DFT results

## triclinic Ge$_{15}$Si (P1)
r²SCAN results
calculated maximum gap around the Fermi energy: 0.334 eV
calculated energy gap between occupied and unoccupied states: 0.334 eV

## Ba4Sn3O10 (I4/mmm), Ta substituting for Sn (site 2 of 2), 1 in 6
HSE06 results
calculated maximum gap around the Fermi energy: 2.766 eV
calculated energy gap between occupied and unoccupied states: 0.000 eV

## Cd7S6Se (P1), Zn substituting for Cd (site 4 of 7), 1 in 14
HSE06 results
calculated maximum gap around the Fermi energy: 1.979 eV
calculated energy gap between occupied and unoccupied states: 1.979 eV

## LaRbS2 (R-3m, rhombohedral), point defect Va(La)[0], simulation box of 28 atoms
TPSS results
calculated maximum gap around the Fermi energy: 2.716 eV
calculated energy gap between occupied and unoccupied states: 0.052 eV
measured: LaRbS2 (R-3m): band gap 3.84 eV (doped, band edge in photoluminescence excitation)

## SrPtH4 (Immm), neutral Cu interstitial, 36-atom cell
r²SCAN results
calculated maximum gap around the Fermi energy: 1.121 eV
calculated energy gap between occupied and unoccupied states: 0.000 eV

## double perovskite Sr$_2$AlTaO$_6$, S dopant on an O site (S$_{O}$), dopant: S, 8.33%
GGA-PBEsol results
calculated maximum gap around the Fermi energy: 2.674 eV
calculated energy gap between occupied and unoccupied states: 2.674 eV

## trigonal MgZn$_2$Se$_2$Te (P3m1), neutral Te on the Se site (Te$_{Se}$) (site 3 of 4), 48 atoms per supercell
HISS+SOC results
calculated maximum gap around the Fermi energy: 1.405 eV
calculated energy gap between occupied and unoccupied states: 1.405 eV

## rhombohedral MgCoO$_3$ (R-3)
HSE06 results
calculated maximum gap around the Fermi energy: 1.845 eV
calculated energy gap between occupied and unoccupied states: 0.105 eV
maximum site-projected spin moment: 0.637 Bohr magnetons

## BGO (Bi$_4$Ge$_3$O$_{12}$), Si dopant on a Ge site (Si$_{Ge}$), 1 out of 6
r²SCAN results
calculated maximum gap around the Fermi energy: 4.179 eV
calculated energy gap between occupied and unoccupied states: 4.179 eV
measured: undoped Bi4Ge3O12 (eulytite, I-43d): band gap 4.1 eV (298 K, approximate value)

## monoclinic Mg$_3$Cd$_5$Te$_8$ (Pm)
GGA-PBEsol results
calculated maximum gap around the Fermi energy: 1.131 eV
calculated energy gap between occupied and unoccupied states: 1.131 eV

## CsAgPbF6 (P312)
DD-r²SCANH results
calculated maximum gap around the Fermi energy: 6.944 eV
calculated energy gap between occupied and unoccupied states: 6.944 eV

## YRhF6 (R-3)
mBJ results
calculated maximum gap around the Fermi energy: 3.879 eV
calculated energy gap between occupied and unoccupied states: 3.879 eV

## monoclinic Co$_3$Se$_4$O$_{10}$Cl$_2$ (C2/m), neutral H interstitial (H$_{i}$), 38 atoms per supercell
PBE0 results
calculated maximum gap around the Fermi energy: 3.177 eV
calculated energy gap between occupied and unoccupied states: 3.177 eV
net spin magnetisation per cell: 17 Bohr magnetons
maximum site-projected spin moment: 2.687 Bohr magnetons

## tetragonal NaBiTi$_2$O$_6$ (P4mm), Sn dopant on a Bi site (Sn$_{Bi}$), 1 out of 4
LDA results
calculated maximum gap around the Fermi energy: 1.200 eV
calculated energy gap between occupied and unoccupied states: 0.162 eV
measured: undoped NaBiTi2O6 (alloy, R3c): band gap 3.26 eV (diffuse reflectance)

## monoclinic Zn$_8$S$_3$Te$_5$ (Pm)
HSE06 results
calculated maximum gap around the Fermi energy: 1.430 eV
calculated energy gap between occupied and unoccupied states: 1.430 eV

## monazite-type LaAsO$_4$, Si dopant on an As site (Si$_{As}$), 1 out of 4
BEEF-vdW results
calculated maximum gap around the Fermi energy: 3.886 eV
calculated energy gap between occupied and unoccupied states: 0.492 eV